Crystal & Space group & Case & Functional & Remark & Result & expt. \\
\hline
delafossite CuScO₂ & R3̄m & - & AM05 & - & ΔHf -2.37 eV atom⁻¹ & - \\
VNi₁₂Ga₃ & P4/mmm & - & GGA-PBE & - & length of lattice vector a 3.570 angstrom; c lattice constant 14.23 angstrom & - \\
MoWSe₄ & P6̄m2 & - & PBE+D3(BJ) & - & ΔHf -0.62 eV atom⁻¹ & - \\
Ge4Si & I-4m2 & - & GFN1-xTB (tight binding) & - & lowest zone-centre optic mode frequency (negative when imaginary) 53.13 1/cm & - \\
MgAl₂HfO₆ & P4/mmm & at p = 6 GPa & GGA-PBE & - & computed energy gap 2.26 eV & - \\
Cd₂ZnSe₃ & I4̄m2 & under biaxial strain of +2% in the (001) plane & GGA-PBE & - & electron effective mass m* 0.06 m₀ & - \\
BaAs₂ & P6/mmm & constrained to the BaSi₂ lattice & PW91 & - & density of states N(E) averaged over approximately EF ± 0.2 eV 0.340 states/eV per atom & - \\
Sc₂GaAl₂Sb₅ & Cm & - & PET-OMat-S+D3(BJ) (machine-learned potential) & - & average volume per atom 31.1 Å^3/atom & - \\
TaTiO₄ & P4̄2₁m & - & PET-OMat-S (machine-learned potential) & - & lowest zone-centre optic mode frequency (negative when imaginary) 111.7 1/cm & - \\
BaAlSiH & P3m1 & (0001) biaxial strain, ε∥ = +1%, ε⊥ = 0 & HSE06@PBE & doubtful: the k-points may have missed a band edge, or a crossing of bands & computed smallest direct gap 1.516 eV & - \\
GdCuPb & P6₃/mmc & - & GGA-PBE & - & average volume per atom 23.5 Å^3/atom & - \\
MgCd₂S₃ & P6₃mc & under biaxial strain of +2% in the (101̄0) plane & GGA-PBE & - & computed energy gap 1.43 eV & - \\
BN & P6̄m2 & -3% uniaxial strain parallel to [112̄0] & GFN1-xTB (tight binding) & without LO-TO splitting & highest phonon wavenumber at q = 0 (without LO–TO splitting) 1336 1/cm & unstrained BN (hexagonal, AA' stacking, P63/mmc): highest zone-centre phonon 1367 cm⁻¹ (infrared spectroscopy) \\
TaNbO5 & Pm & +2% uniaxial strain along [001], other dimensions held & GGA-PBEsol & doubtful & reciprocal of the direction-averaged inverse hole effective mass 2.186 m₀ & - \\
KScHf₂O₆ & Amm2 & - & GGA-PBEsol & - & average volume per atom 13.5 Å^3/atom & - \\
HfSnSeS₃ & - & sheet, uniaxial strain of +0.8% in the sheet plane, transverse to the shortest primitive vector & GGA-PBE & - & ionization potential 6.48 eV & - \\
orthorhombic BaTiO₃ & - & under biaxial strain of +1.2% in the (001) plane & vdW-DF-cx & - & computed energy gap 2.08 eV & unstrained BaTiO3 (tetragonal, P4mm): band gap 3.2 eV (approximate) \\
Ge₃Si₅ & Cm & under biaxial strain of +1.5% in the (100) plane & GGA-PBEsol & - & average volume per atom 22.5 Å^3/atom & - \\
MnCo3 & P63/mmc & - & DFT-LDA & doubtful: it includes the strain energy of another functional's geometry & ΔHf -0.02 eV atom⁻¹ & - \\
WMo & R3 & (101̄0) biaxial strain, ε∥ = -3.6%, ε⊥ = 0 & AM05 & - & density of states N(E) averaged over approximately EF ± 0.2 eV 0.520 states/eV per atom & - \\
InGa3O6 & Cm & +4.5% biaxial strain in the (001) plane & PBE+D3(BJ) & - & electron effective mass m* 0.17 m₀ & - \\
CoCu₂ & I4/mmm & sheared by +3.6% between the [001] and [100] axes & PET-OMat-S (machine-learned potential) & - & strain energy 4.089 meV per atom; σ_shear 3.165 GPa & - \\
TaMo₅ & Cmmm & under biaxial strain of +2% in the (001) plane & SCAN & doubtful: the average over energy may be far from the value at the Fermi level itself, and can even change the other way & density of states N(E) averaged over approximately EF ± 0.2 eV 0.507 states/eV per atom & - \\
Sn₃Se₅S & - & sheet, biaxial strain ε∥ = +2% & SevenNet-l3i5 (machine-learned potential) & - & strain energy 5.853 meV per atom; mean in-plane 2D stress (positive = tensile) 1.027 N/m & - \\